ScInYGaN4 [P2/m], uniaxial strain ε = -1.6% along [100] | GLLB-SC (remark: doubtful) | orientationally averaged effective hole mass (harmonic average): 0.576 m_0
CuAu-ordered In0.5Ga0.5P | WC+SOC | theoretical band gap: 0.6 eV [experiment: In0.5Ga0.5P (phase not stated): band gap = 1.8 eV]
cubic RbPbBr3 [Pm-3m] | SevenNet-0 (machine-learned potential) | formation energy from the elements: -1.4 eV per atom
HfAgGa2 [P4/mmm], -3% equibiaxial strain in (001) | GGA-PBE | theoretical band gap: 0.0 eV
CdHg5Te6 [C2], biaxially strained by +3% in the (001) plane, cell otherwise fixed | GLLB-SC | orientationally averaged effective hole mass (harmonic average): 0.758 m_0
D0a MoNi3, constrained to the TaNi3 lattice | SCAN | density of states within about 0.2 eV of the Fermi energy: 0.780 states/eV per atom
PbZnSe2 [P3m1], at 2 gigapascals | DFT-LDA | volume: 27 Å³/atom
Si, at 1.5 gigapascals | HSE06 hybrid DFT | theoretical direct band gap: 3.361 eV [experiment: Si (Fd-3m) at ambient pressure: smallest direct gap = 3.4 eV (300 K)]
MgHgZn3S5 [R3m] | PET-MAD-S 1.6 (machine-learned potential) | shear modulus (VRH average): 24.83 GPa | Young's modulus (Voigt–Reuss–Hill average): 66.20 GPa | Poisson's ratio ν_H in the Hill approximation: 0.333 | longitudinal wave speed c_L in a polycrystal: 4.692 km/s | polycrystalline transverse sound velocity: 2.346 km/s | elastic Debye temperature θ_D: 282.2 K
CeFeRuP2 [I-4m2] | DFT-LDA | formation energy from the elements: -1.1 eV per atom
ZrSSe [C2/m] | r2SCAN+D3(BJ) | volume: 24 Å³/atom
CoRhS2Br2, 2D sheet, constrained to the CoCrS2Br2 lattice | GGA-PBE | density of states within about 0.2 eV of the Fermi energy: 0.228 states/eV per atom
LiCu2SbI6 [P4/m] | SevenNet-l3i5+D3(BJ) (machine-learned potential) (remark: without LO-TO splitting) | highest Γ-point phonon frequency: 292 cm-1
ZrS2, 2D sheet, -0.75% uniaxial strain along the shortest lattice vector | GGA-PBE | conduction band minimum below the vacuum level: 5.3 eV
ordered Ge0.5Sn0.5O [P4mm], constrained to the CdSnO2 lattice | HSE06@PBE | theoretical band gap: 1.9 eV
YNbO4 [Imm2] | SevenNet-0 (machine-learned potential) | B_0: 92 GPa
Cd2Fe2O5 [Cc] | r2SCAN meta-GGA | net spin moment: 0.0 Bohr magnetons per atom
Bi2Te3, 2D sheet, +3% uniaxial strain along the shortest lattice vector | HSE06@PBE | ionization potential (IP): 5.6 eV
ordered Hf0.25Ti0.75Si2 [Amm2] | PET-OMAD-S (machine-learned potential) (remark: without LO-TO splitting) | highest Γ-point phonon frequency: 459 cm-1
ordered In0.5Al0.5P0.5Sb0.5 [P3m1] | GGA-PBE | volume: 28 Å³/atom
Tl2O, 2D sheet, in-plane ε_xx = ε_yy = +3% | r2SCAN meta-GGA | ionization potential (IP): 4.9 eV
Cr2CoV6O18 [P-1] | PBE+U | volume: 11 Å³/atom
MoS2, 2D sheet, constrained to the TaS2 lattice | DFT-LDA | workfunction: 5.4 eV
Ni4GeSi3 [R3], -2.25% biaxial strain in the (10-10) plane | PET-OMat-S (machine-learned potential) | strain energy per atom: 6.518 meV/atom | average of the two in-plane principal stresses (tension taken as positive): -3.840 GPa
ordered Sn0.75Ge0.25O2 [I-42m], +2.4% equibiaxial strain in (001) | rigid-ion Morse (force field) | strain energy per atom: 20.24 meV/atom | average of the two in-plane principal stresses (tension taken as positive): 11.61 GPa
SrPbSn2O6 [P4/mmm] | GGA-PBE | volume: 14 Å³/atom
SrFe2As2 [I4/mmm] | GGA-PBE | density of states within about 0.2 eV of the Fermi energy: 0.567 states/eV per atom
ordered W0.375Mo0.625N [P-3m1] | r2SCAN meta-GGA | volume: 10 Å³/atom
MoSSe [P-6m2], biaxially strained by +2% in the (0001) plane, cell otherwise fixed | GLLB-SC | theoretical band gap: 0.5 eV [experiment: MoSSe (P3m1): optical gap = 1.68 eV (film, 1 layer, photoluminescence)]
GaSe, 2D sheet, constrained to the GaTe lattice | GGA-PBE | conduction band minimum below the vacuum level: 5.3 eV
EuPtBi [P-6m2], at 2 gigapascals | GGA-PBEsol | volume: 24 Å³/atom
ScBiSe2Te [R3m] | PET-OMat-S+D3(BJ) (machine-learned potential) | volume: 27 Å³/atom